Calculated properties

- V2RuHg in P4/nmm: r2SCAN (remark: the magnetic order is undecided) largest atomic magnetic moment 1.78 Bohr magnetons, μ<sub>0M</sub> 0.39 T, modulus of the electron spin polarization P(E<sub>F</sub>) 31 %, E(lowest non-FM order) − E(FM) 2 meV per magnetic atom
- CoGe in Pnma: r2SCAN largest atomic magnetic moment 1.02 Bohr magnetons, μ<sub>0M</sub> 0.00 T, E(lowest non-FM order) − E(FM) -55 meV per magnetic atom
- La6ThUO8Te5 in I4mm: r2SCAN (remark: the magnetic order is undecided) largest atomic magnetic moment 1.80 Bohr magnetons, μ<sub>0M</sub> 0.05 T, modulus of the electron spin polarization P(E<sub>F</sub>) 25 %
- MnOs<sub>3</sub>Y<sub>2</sub> in P6<sub>3</sub>/mmc: r2SCAN largest atomic magnetic moment 3.40 Bohr magnetons, μ<sub>0M</sub> 0.00 T, modulus of the electron spin polarization P(E<sub>F</sub>) 0.00 %, E(lowest non-FM order) − E(FM) -60 meV per magnetic atom
- CoGaRuV in F-43m: r2SCAN largest atomic magnetic moment 1.43 Bohr magnetons, μ<sub>0M</sub> 0.00 T, modulus of the electron spin polarization P(E<sub>F</sub>) 0.00 %, E(lowest non-FM order) − E(FM) -43 meV per magnetic atom; vs lab value: CoGaRuV (alloy, Pm-3m): saturation moment per atom 0.21 μB (5 K, VSM magnetisation isotherm up to 40 kOe)
- Sr8MgGe4Ta3O24 in Pm-3m: r2SCAN (remark: the magnetic order is undecided) largest atomic magnetic moment 0.13 Bohr magnetons, μ<sub>0M</sub> 0.02 T, modulus of the electron spin polarization P(E<sub>F</sub>) 99 %
- ClGaNiS<sub>2</sub> in Cc: r2SCAN+rVV10 largest atomic magnetic moment 1.49 Bohr magnetons, μ<sub>0M</sub> 0.00 T, E(lowest non-FM order) − E(FM) -1 meV per magnetic atom
- AgPdTeO6 in P-31c: r2SCAN largest atomic magnetic moment 0.44 Bohr magnetons, μ<sub>0M</sub> 0.11 T, modulus of the electron spin polarization P(E<sub>F</sub>) 97 %, E(lowest non-FM order) − E(FM) 19 meV per magnetic atom
- Cl<sub>4</sub>CuLi<sub>2</sub> in Imma: r2SCAN+rVV10 (remark: the magnetic order is undecided) largest atomic magnetic moment 0.60 Bohr magnetons, μ<sub>0M</sub> 0.00 T, E(lowest non-FM order) − E(FM) -2 meV per magnetic atom
- N<sub>8</sub>RbSr<sub>3</sub> in P4/nmm: r2SCAN+rVV10 largest atomic magnetic moment 0.26 Bohr magnetons, μ<sub>0M</sub> 0.00 T, modulus of the electron spin polarization P(E<sub>F</sub>) 0.00 %
- FeLiMn<sub>2</sub>O<sub>6</sub> in C2/m: r2SCAN+U (remark: the magnetic order is undecided) largest atomic magnetic moment 3.94 Bohr magnetons, μ<sub>0M</sub> 0.11 T, E(lowest non-FM order) − E(FM) -41.8 meV per magnetic atom
- AsGdO<sub>4</sub> in P4/nbm: r2SCAN largest atomic magnetic moment 6.90 Bohr magnetons, μ<sub>0M</sub> 0.00 T, E(lowest non-FM order) − E(FM) -1 meV per magnetic atom